First-principles data

Q: What does r2SCAN+SOC give for a substitutional Bi impurity at the Zn site (site 1 of 3) in CdHg<sub>2</sub>Zn<sub>3</sub>S<sub>6</sub> [P3m1] (site fraction 1/12)?
A: The substitution energy is 2.90 eV.

Q: What does LDA give for SrMgSi<sub>4</sub> [P6/mmm]?
A: The density of states within about 0.4 eV of the Fermi energy is 0.425 states/eV per atom.

Q: What does LDA give for a (001)-oriented BeTlCl<sub>3</sub> surface [C2/m] (10.5 Å slab)?
A: The electron affinity (EA) is 3.03 eV.

Q: What does PET-OMat-S (machine-learned potential) give for NiWO4 [C2/m]?
A: The Voigt–Reuss–Hill shear modulus is 49.49 GPa, the VRH Young's modulus is 131.5 GPa and the Hill-averaged Poisson ratio is 0.328.

As measured, bulk RuP4 (r, CdP4 type, P21/c) has a band gap of 0.38 eV (powder, 300 to 500 K, thermal gap, twice the resistivity activation energy, resistivity vs temperature).
Task: estimate the r²SCAN result for a (010)-oriented α-ruthenium tetraphosphide surface (4.7 Å slab).
Answer: theoretical energy band gap 0.39 eV

Q: What does rVV10 give for a substitutional Al impurity at the vanadium site (site 2 of 2) in TaV<sub>2</sub>SnS<sub>8</sub> [P2/m] (site fraction 1/4)?
A: The substitution energy is -0.03 eV.

Task: estimate the LDA result for a (001)-oriented TiW<sub>2</sub> surface [I4/mmm] (9.5 Å slab).
Answer: density of states within about 0.2 eV of the Fermi energy 1.639 states/eV per atom

Task: estimate the vdW-DF3-opt1 result for a substitutional Ni impurity at the Pd site in PdCu<sub>4</sub> [C2/m] (site fraction 1/6).
Answer: density of states within about 0.4 eV of the Fermi energy 0.352 states/eV per atom

Task: estimate the PBEsol result for a neutral O interstitial in CrNiGe [Cmcm] (24-atom simulation cell).
Answer: largest displacement of a host atom 0.367 Å

Q: What does HISS give for a (010)-oriented surface of Mo<sub>2</sub>C (dimolybdenum carbide) [Pnnm] (10.4 Å slab) (remark: doubtful: it includes the strain energy of another functional's geometry)?
A: The specific surface energy is 3.36 J/m^2.

Q: What does MACE-MPA-0 (machine-learned potential) give for a (010)-oriented Co<sub>4</sub>Pt<sub>3</sub>Ni surface [Immm] (3.7 Å slab)?
A: The specific surface energy is 2.12 J/m^2.

Q: What does PBEsol give for BaSr<sub>5</sub>Au<sub>4</sub>Zn<sub>4</sub>As<sub>8</sub> [C2/m]?
A: The formation enthalpy is -0.79 eV/atom.

Q: What does HSE06 give for Sb substituting for Si in La3CuAl3Si2 [P31m] (1 in 6)?
A: The density of states within about 0.4 eV of the Fermi energy is 0.336 states/eV per atom.

Q: What does r2SCAN+D4 give for a neutral S-on-Se antisite (site 3 of 3) in In<sub>4</sub>Se<sub>3</sub>S [Pmm2] (pure-element reservoirs, 32-atom supercell)?
A: The formation energy is -0.18 eV.

Q: What does HSE06 give for a substitutional In impurity at the vanadium site in NbVO<sub>5</sub> [Pnma] (site fraction 1/4)?
A: The substitution energy is 8.72 eV.

Q: What does r²SCAN give for K2TiFeO6 [P4mm]?
A: The largest single-site spin moment (m<sub>max</sub>) is 2.116 μB.

Q: What does r²SCAN give for a neutral Y-on-In antisite in YZnIn<sub>2</sub> [P4/mmm] (pure-element reservoirs, 32-atom supercell)?
A: The formation energy is 0.70 eV.

Q: What does r2SCAN+D3(BJ)-ATM+SOC give for Ta5W3 [Im-3m] (remark: doubtful)?
A: The mixing energy relative to W and Ta in the Im-3m structure is -66.41 meV atom⁻¹.

Task: estimate the PBEsol0 result for MgCd5S4Te2 [Cm].
Answer: theoretical largest gap near E<sub>F</sub> 2.304 eV and theoretical gap between the highest occupied and lowest unoccupied levels 2.304 eV

When Sb2Se3 (orthorhombic, Pbnm setting, Pnma) is measured, the ionisation energy is 5.13 eV ((100) face, XPS valence band edge and secondary electron cut-off).
Task: estimate the optB88-vdW result for the (010) surface of Sb2Se3 [P21/m] (4.0 Å film).
Answer: ionisation energy 5.45 eV

Task: estimate the vdW-DF2 result for a (110)-oriented Y<sub>5</sub>PdAl<sub>4</sub> surface [P4/mmm] (10.0 Å slab) (remark: doubtful: it includes the strain energy of another functional's geometry).
Answer: specific surface energy 0.95 J/m^2

Task: estimate the PBEsol result for the (10-10) surface of Au3Cu2Zn3 [P-62m] (6.0 Å film) (remark: doubtful).
Answer: density of states within about 0.2 eV of the Fermi energy 0.392 states/eV per atom

Q: What does HISS give for the (100) surface of Ru2CoAl3 [P4/nmm] (6.2 Å film)?
A: The theoretical energy band gap is 0.00 eV.

Q: What does PBEsol give for the neutral C self-interstitial in LiScC<sub>2</sub>O<sub>6</sub> [R-3] (30-atom simulation cell)?
A: The theoretical largest gap near E<sub>F</sub> is 1.659 eV and the theoretical gap between the highest occupied and lowest unoccupied levels is 1.659 eV.

Q: What does LDA give for Pu<sub>2</sub>Rh<sub>2</sub>In [P4/mbm]?
A: The magnetic moment is 1.92 Bohr magnetons per atom.

Q: What does r²SCAN give for a substitutional Cu impurity at the Ru site (site 3 of 4) in Ru<sub>4</sub>Co<sub>7</sub>Ni [P3m1] (Cu doping level: 25%)?
A: The density of states within about 0.4 eV of the Fermi energy is 0.950 states/eV per atom, the spin polarisation near the Fermi level is -26.69 %, the total spin magnetic moment of the cell is 13.45 μB and the largest single-site spin moment (m<sub>max</sub>) is 1.970 μB.

Q: What does r²SCAN give for CaGeN [P4/nmm]?
A: The density of states within about 0.4 eV of the Fermi energy is 0.159 states/eV per atom.

Q: What does HSE06 give for the neutral Au vacancy in Pd<sub>5</sub>Au<sub>2</sub>Ag [Pbam] (32-atom simulation cell)?
A: The density of states within about 0.4 eV of the Fermi energy is 0.596 states/eV per atom.

Q: What does LDA give for WAl<sub>5</sub> [P6<sub>3</sub>22]?
A: The density of states within about 0.4 eV of the Fermi energy is 0.176 states/eV per atom.

Task: estimate the r²SCAN result for a substitutional Mn impurity at the Mo site in TiTaMoRh [F-43m] (site fraction 1/8).
Answer: density of states within about 0.4 eV of the Fermi energy 0.583 states/eV per atom

Task: estimate the r²SCAN result for a (110)-oriented Y<sub>3</sub>AgZn<sub>2</sub> surface [P4/mmm] (10.0 Å slab).
Answer: specific surface energy 1.14 J/m^2

Q: What does PBEsol give for V<sub>3</sub>WAl<sub>2</sub>C<sub>2</sub> [P3m1]?
A: The C33 is 337.4 GPa, the C44 is 158.4 GPa, the Hill-averaged Poisson ratio is 0.209, the v<sub>L</sub> (polycrystal) is 7.280 km/s, the transverse acoustic velocity v<sub>T</sub> in polycrystalline form is 4.417 km/s and the Θ<sub>D</sub> (elastic) is 633.7 K.